Simulation summary

When tetragonal perovskite lead(II) titanate (on the r2SCAN structure) is calculated with r2SCAN with independent particles and HSE06's gap, where absorption reaches 1 per μm (remark: by direct transitions alone, 0.97 eV above the indirect gap), the computed E_g^opt is 4.03 eV.
When halite (common salt) (on the r2SCAN structure) is calculated with r2SCAN with independent particles and HSE06's gap, where absorption reaches 1 per μm, the computed E_g^opt is 6.56 eV. In experiments on it, the band gap is 8.5 eV.
We ran r2SCAN+rVV10 with independent particles and HSE06's gap, where absorption reaches 1 per μm on 1T-stannic sulfide (on the r2SCAN+rVV10 structure) (remark: by direct transitions alone, 0.45 eV above the indirect gap) and found that its computed E_g^opt is 2.77 eV. In the lab, SnS2 (P-3m1) shows a band gap of 2.31 eV.
We ran G0W0 and the Bethe-Salpeter equation, for the lowest exciton, which may be dark or indirect on rock salt strontium monosulfide (No. 225) (on the r2SCAN+rVV10 structure) (remark: estimated for the indirect exciton, with the direct one at 4.58 eV) and found that its computed E_g^opt is 4.05 eV. Measurements on SrS (Fm-3m) find a band gap of 4.3 eV (rock salt, indirect).
When rhombohedral Sb2Te3 (R-3m) (on the r2SCAN+rVV10 structure) is calculated with r2SCAN+rVV10 with independent particles and r2SCAN+rVV10's gap, where absorption reaches 1 per μm, the computed E_g^opt is 0.47 eV. Experiment gives it a band gap of 0.3 eV (rhombohedral).
When cochromite (cobalt(II) chromite) (on the r2SCAN+U structure) is calculated with r2SCAN+U with independent particles and G0W0's gap, where absorption reaches 1 per μm, the computed E_g^opt is 2.75 eV. Measurements on it find a band gap of 2.5 eV (single crystal, 10 K, optical conductivity onset from reflectivity).
We ran r2SCAN+U with independent particles and HSE06's gap, where absorption reaches 1 per μm on manganomanganic oxide (No. 141) (on the r2SCAN+U structure) and found that its computed E_g^opt is 2.80 eV.
When NaBaP3O9 (No. 19) (on the r2SCAN structure) is calculated with r2SCAN with independent particles and HSE06's gap, where absorption reaches 1 per μm, the computed E_g^opt is 8.22 eV.
We ran r2SCAN+rVV10 with independent particles and HSE06's gap, where absorption reaches 1 per μm on demicheleite-(I) (bismuth thioiodide) (No. 62) (on the r2SCAN+rVV10 structure) and found that its computed E_g^opt is 2.51 eV. As measured, it has an optical gap of 1.58 eV (light polarised E perpendicular to c).
When tetragonal thallium indium selenide (on the r2SCAN+rVV10 structure) is calculated with r2SCAN+rVV10 with independent particles and HSE06's gap, where absorption reaches 1 per μm, the computed E_g^opt is 2.26 eV. In experiments on TlInSe2 (I4/mcm), the band gap is 1.21 eV (single crystal, indirect).
We ran r2SCAN with independent particles and HSE06's gap, where absorption reaches 1 per μm on spinel CdSc2S4 (on the r2SCAN structure) and found that its computed E_g^opt is 2.16 eV. When CdSc2S4 (Fd-3m) is measured, the optical gap is 2.3 eV (spinel, optical absorption).
We ran G0W0 and the Wannier-Mott model, for the lowest exciton, which may be dark or indirect on ZnSb2O6 (P42/mnm) (on the r2SCAN structure) (remark: with the binding by the Wannier–Mott model) and found that its computed E_g^opt is 3.08 eV. Experimentally, ZnSb2O6 (P42/mnm) has a band gap of 3.35 eV (powder, UV-vis diffuse reflectance).
When Ba3P3O10Cl (Pca21) (on the r2SCAN structure) is calculated with r2SCAN with independent particles and HSE06's gap, where absorption reaches 1 per μm, the computed E_g^opt is 7.68 eV.
When α-stannous selenide (No. 62) (on the r2SCAN+rVV10 structure) is calculated with r2SCAN+rVV10 with independent particles and HSE06's gap, where absorption reaches 1 per μm (remark: by direct transitions alone, 0.37 eV above the indirect gap), the computed E_g^opt is 1.41 eV. When it is measured, the band gap is 0.99 eV (orthorhombic (GeS-type, Pnma), single crystal, 20 K, x-polarised optical absorption).
We ran r2SCAN with independent particles and HSE06's gap, where absorption reaches 1 per μm on zircon-type LuVO4 (I41/amd) (on the r2SCAN structure) and found that its computed E_g^opt is 4.75 eV. Experimentally, LuVO4 (I41/amd) has a band gap of 3.79 eV (normal-incidence reflectance maximum).
We ran G0W0 and the Bethe-Salpeter equation, for the lowest exciton, which may be dark or indirect on K3NaSn3Se8 (No. 125) (on the r2SCAN+rVV10 structure) and found that its computed E_g^opt is 2.66 eV. When K3NaSn3Se8 (tetragonal) is measured, the band gap is 2.2 eV.
When weissbergite (thallium antimony disulfide) (No. 2) (on the r2SCAN+rVV10 structure) is calculated with G0W0 and the Wannier-Mott model, for the lowest exciton, which may be dark or indirect (remark: with the binding by the Wannier–Mott model), the computed E_g^opt is 2.11 eV. Measurements on it find a band gap of 1.54 eV (300 K, indirect, electroabsorption).
When orthorhombic lanthanum rhodium oxide (on the r2SCAN structure) is calculated with G0W0 and the Bethe-Salpeter equation, for the lowest exciton, which may be dark or indirect, the computed E_g^opt is 1.45 eV. Measurements on it find a band gap of 1.6 eV (perovskite, approximate value).